Simulation summary

Task: estimate the DFT (r2SCAN) result for Ca2In9Ga (P4/mmm).
Answer: mean Bader atomic volume of calcium 14.7 Å^3, mean Bader atomic volume of indium 28.1 Å^3 and mean Bader atomic volume of gallium 22.3 Å^3

Task: estimate the r2SCAN+rVV10 result for CePu2I6 (C2/m).
Answer: enthalpy of formation -1.42 eV atom⁻¹

Task: estimate the r2SCAN+rVV10 result for SrY2Se3 (P-3m1).
Answer: bare conduction-electron plasma energy Ep 3.22 eV, lowest principal unscreened plasma frequency 1.80 eV, energy of the lowest plasmon mode 2.28 eV, width of the transparency window above the plasmon 0.00 eV, −ε1/ε2 at 633 nm 1.3 and total solar absorptance of an opaque surface 45 %

Task: estimate the DFT (r2SCAN) result for CaRh2Si (P63/mmc).
Answer: Ca-3d N(EF) per eV per Ca atom 0.22, Rh-4d N(EF) per eV per Rh atom 0.47 and Si-3p N(EF) per eV per Si atom 0.42

Q: What does r2SCAN+rVV10 give for Rb3La2AcTe6 (C2/m)?
A: The mean Bader atomic volume of rubidium is 30.3 Å^3, the mean Bader atomic volume of lanthanum is 24.1 Å^3, the mean Bader atomic volume of actinium is 27.7 Å^3 and the mean Bader atomic volume of tellurium is 54.7 Å^3.

Task: estimate the DFT (r2SCAN) result for Rb2NaTlF6 (Fm-3m).
Answer: electron band mass 0.79 m_e

Q: What does r2SCAN+U give for Mg14CoVO16 (Pmmm)?
A: The C11 is 318 GPa, the C12 is 94.8 GPa, the C13 is 95.7 GPa, the C22 is 316 GPa, the C23 is 98.7 GPa and the C33 is 314 GPa.

Q: What does r2SCAN+rVV10 give for C5H11N3S (P2_1/c)?
A: The electron occupation of the 3p subshell per sulfur atom is 4.5 and the normalized first moment of the occupied S 3p projected density of states about the VBM is -1.11 eV.

Task: estimate the DFT (r2SCAN) result for ZrNiBC (P4/nmm).
Answer: bare conduction-electron plasma energy Ep 4.72 eV, lowest principal unscreened plasma frequency 4.23 eV, energy of the lowest plasmon mode 13.39 eV, −ε1/ε2 at 633 nm 0.11, total solar absorptance of an opaque surface 45 % and luminous transmittance T_lum for a 10 nm thin film 30 %

Task: estimate the hybrid DFT (HSE06) result for VS2 (R-3m).
Answer: calculated Eg 0.43 eV

Task: estimate the DFT (r2SCAN) result for Ti4ZnAlN2 (P-6m2).
Answer: enthalpy of formation -1.22 eV atom⁻¹

Task: estimate the DFT (r2SCAN) result for FeRh3Ga2 (P-3m1).
Answer: spontaneous magnetization 0.63 T and spin polarisation at the Fermi level -65 %

Task: estimate the DFT (r2SCAN) result for Zr4InGaC2 (P-6m2).
Answer: mean Bader atomic volume of zirconium 14.3 Å^3, mean Bader atomic volume of indium 29.1 Å^3, mean Bader atomic volume of gallium 25.5 Å^3 and mean Bader atomic volume of carbon 14.8 Å^3

Q: What does DFT (r2SCAN) give for BaZn2GaSi (I4mm)?
A: The interband contribution to ε2 at 3 eV is 20 and the interband contribution to ε2 at 5 eV is 6.1.

Task: estimate the r2SCAN+rVV10 result for K2MgSnSe4 (I-42m).
Answer: first-order pressure coefficient of the electronic gap 44.0 meV/GPa, calculated volume deformation potential of the band gap aV -1.14 eV, calculated direct band gap deformation potential ∂Eg,dir/∂ln V -1.28 eV and bulk modulus (K) 25.8 GPa

Q: What does DFT (r2SCAN) give for Ti2Fe2Co2InGa (P-4m2)?
A: The bare conduction-electron plasma energy Ep is 2.24 eV, the lowest principal unscreened plasma frequency is 1.63 eV, the energy of the lowest plasmon mode is 15.08 eV, the total solar absorptance of an opaque surface is 45 %, the luminous transmittance T_lum for a 10 nm thin film is 22 % and the hyperbolic bandwidth is 0.00 eV.

Q: What does DFT (r2SCAN) give for ZrPd2Au (Pmmn)?
A: The Drude plasma frequency is 4.54 eV, the vF,rms is 5.87 ×10⁵ m/s, the resistivity–mean free path product (ρλ) is 14.6 ×10⁻¹⁶ Ω m², the smallest intraband plasma frequency is 3.66 eV, the maximum plasma frequency is 4.96 eV and the resistivity scaling figure of merit ρλ for the best axis is 12.1 ×10⁻¹⁶ Ω m².

Q: What does r2SCAN+rVV10 give for C16H10Br2O3 (P-1)?
A: The density of states effective mass for electrons is 7.7 m_e, the conduction-band effective DOS at 300 K is 5.4e+20 cm⁻³, the energy separation between the two lowest conduction bands is 0.05 eV, the effective mass (holes) is 17 m_e, the valence-band density-of-states effective mass is 11 m_e and the valence-band effective DOS at 300 K is 9.1e+20 cm⁻³.

Task: estimate the r2SCAN+U result for CuHgMn2O6 (C2/m).
Answer: atomic volume 14.3 Å³ per atom

Task: estimate the DFT (r2SCAN) result for BaPd2SnP (P4/nmm).
Answer: atomic volume 21.5 Å³ per atom

Task: estimate the r2SCAN shifted to the HSE06 gap result for CoInTiSe3 (P2_1/m).
Answer: n(589 nm) at 40° from c 3.69, refractive index at 589 nm for light polarized at 22° to a 3.86 and refractive index for 589 nm light polarised at an angle of 17° to the b-axis 3.99

Q: What does DFT (r2SCAN) give for Sr2AlGe3 (Fmmm)?
A: The interband contribution to ε2 at 0.5 eV is 39, the interband contribution to ε2 at 0.75 eV is 33, the interband contribution to ε2 at 1 eV is 26, the interband contribution to ε2 at 1.25 eV is 15, the interband contribution to ε2 at 1.5 eV is 12 and the interband contribution to ε2 at 2 eV is 11.

Task: estimate the hybrid DFT (HSE06) result for Pr2(HPO3)3·H2O (P2_1/c) (remark: 4f levels left out).
Answer: calculated Eg 7.43 eV

Q: What does DFT (r2SCAN) give for ordered Sb2Se1.5S1.5 (P2_1/m)?
A: The non-SOC r2SCAN band gap is 1.19 eV.
Experimentally, Sb2Se1.5S1.5 (alloy, Pnma) has a band gap of 1.33 eV (nanostructure, optical absorption).